First-principles data

Q: What does HSE12 give for Ag2CdSiS4(100) surface in I-42m (11.0 Å film)?
A: The calculated Eg is 2.34 eV.
As measured, bulk Ag2CdSiS4 (Pmn21) has a band gap of 2.56 eV (powder, diffuse reflectance).

Q: What does PBEsol give for Bi3AsSe2(010) surface in C2/c (13.8 Å film)?
A: The surface energy σ is 0.38 J/m2.

Q: What does PET-OMat-S (machine-learned potential) give for MgMnIn4Se7S in Cm?
A: The enthalpy of formation is -0.60 eV/atom.

Task: estimate the OFR2 result for tin on the cobalt site in PtCoO2 delafossite (1 in 7).
Answer: density of states within about 0.4 eV of the Fermi energy 0.372 states/eV per atom

Q: What does r2SCAN give for Ba2HfTaO6 in Fm-3m?
A: The unit-cell parameter a is 8.267 Å.

Task: estimate the HSE06 result for CrB-type scandium monosilicide.
Answer: calculated Eg 0.00 eV
In the lab, ScSi (Cmcm) shows a band gap of 0 eV (metallic, no gap).

Task: estimate the PBEsol result for alpha-CV2(001) surface (12.5 Å film).
Answer: calculated Eg 0.00 eV
As measured, bulk VC0.5 (alloy, orthorhombic, Pbcn) has a band gap of 0 eV (a metal, no gap).

Task: estimate the r2SCAN+D3(BJ)-ATM result for strontium monofluorophosphate (SrPO3F) in P21/c.
Answer: average volume per atom 13.5 Å³ per atom

Q: What does PBEsol+D3(BJ) give for a neutral missing arsenic atom (next to 1 B) in Ga2B4As3Sb3 in P3m1 (36-atom cell) (remark: doubtful)?
A: The total spin magnetic moment of the cell is 0.999 μB.

Task: estimate the rMGGAC result for Cs2LiSb in Cmcm.
Answer: median optical transition energy 3.587 eV

Q: What does r2SCAN give for potassium on the strontium site in double perovskite Sr2CaMoO6 (1 in 8)?
A: The total spin magnetic moment of the cell is 1 μB and the largest local magnetic moment (spin contribution) is 0.586 μB.

Q: What does PBEsol give for a (101) surface slab of calcium chloride (CaCl2) (about 14 Å thick)?
A: The calculated minimum vertical band gap is 5.091 eV.

Task: estimate the PET-OMAD-S (machine-learned potential) result for a neutral missing gallium atom in InGaAsSb in Pmn21 (32-atom cell, from the pure elements).
Answer: formation energy 2.20 eV

Q: What does HSE06 give for fluorine on the oxygen site (site 1 of 2) in K2Zn3O4 in C2/c (1 in 16)?
A: The calculated widest band gap in the vicinity of the Fermi level is 2.747 eV and the calculated occupied-unoccupied gap is 0.000 eV.

Task: estimate the HSE06 result for the (110) surface of Pd2AuCu3 in P4/mmm (6.4 Å film) (remark: doubtful: it includes the strain energy of another functional's geometry).
Answer: surface energy σ 1.26 J/m2

Q: What does r2SCAN give for gold on the palladium site in MgSc4PdCu2 in R-3m (1 in 4)?
A: The unit-cell parameter a is 4.713 Å, the lattice parameter c is 23.30 Å, the average nearest-neighbor distance at the 8-coordinate dopant site is 2.857 Å and the per-atom volume change ΔV/V0 is 0.599 %.

Task: estimate the PBEsol result for monoclinic sodium hexafluoroscandate(001) surface (8.1 Å film).
Answer: surface energy σ 0.40 J/m2

Q: What does mTASK give for SrMg2Ag4 in I4/mmm (remark: doubtful)?
A: The density of states within about 0.2 eV of the Fermi energy is 0.283 states/eV per atom.

Task: estimate the LDA result for In3Ga5P8 in Amm2.
Answer: calculated widest band gap in the vicinity of the Fermi level 0.923 eV and calculated occupied-unoccupied gap 0.923 eV

Q: What does LDA give for a neutral Au interstitial in AuRhO2 in P63/mmc (32-atom cell, from the pure elements) (remark: doubtful: it includes the strain energy of another functional's geometry)?
A: The formation energy is 5.29 eV.

Task: estimate the PBEsol result for a neutral Ca vacancy (next to 3 Ca, 1 Mg and 12 Pd) in Ca3MgPd8 in P1 (36-atom cell).
Answer: density of states within about 0.4 eV of the Fermi energy 0.519 states/eV per atom

Q: What does PET-MAD-S 1.6 (machine-learned potential) give for Sc2Ru4GaIn in P4/mmm?
A: The average volume per atom is 15.6 Å³ per atom.

Q: What does PBEsol give for Sc4Ga2AlBN8 in P1 (remark: doubtful: the cell and its end members may not have kept one structure)?
A: The energy relative to the composition-weighted average of Sc2GaAlN4 and Sc2GaBN4 in their Cm forms is 47.15 meV atom⁻¹.

Q: What does PBEsol give for fluorine on the carbon site in nickel carbide (Ni3C) in R-3c (1 in 8)?
A: The ΔE_sub is 0.84 eV.

Q: What does r2SCAN give for iodine on the bromine site in Sr2CuO2Br in R-3m (1 in 4)?
A: The ΔE_sub is 0.86 eV.

Q: What does r2SCAN give for TiNb4C4 in I4/m?
A: The density of states within about 0.4 eV of the Fermi energy is 0.404 states/eV per atom.

Task: estimate the PBEsol result for W2CoNi(010) surface in C2/m (4.2 Å film).
Answer: surface energy σ 2.78 J/m2

Q: What does HSE06 give for a neutral Au-on-V antisite in VAu6Ag in P4/mmm (32-atom cell, from the pure elements) (remark: doubtful: it includes the strain energy of another functional's geometry)?
A: The formation energy is 0.00 eV.

Q: What does PBEsol give for Sc5ZrAu4(110) surface in P4/mmm (4.7 Å film)?
A: The surface energy σ is 1.25 J/m2.

Q: What does r2SCAN give for Ru6CoRhAl8 in Cmmm?
A: The enthalpy of formation is -0.78 eV/atom.

Q: What does r2SCAN give for a neutral missing selenium atom in Ni2Se3 in R-3c (30-atom cell)?
A: The avg. 1NN radial relaxation around the defect (+ outward, − inward) is 0.084 Å and the maximum host-atom displacement is 0.147 Å.

Q: What does HSE06 give for the (110) surface of RhCoZnAl in F-43m (8.2 Å film)?
A: The calculated Eg is 0.00 eV.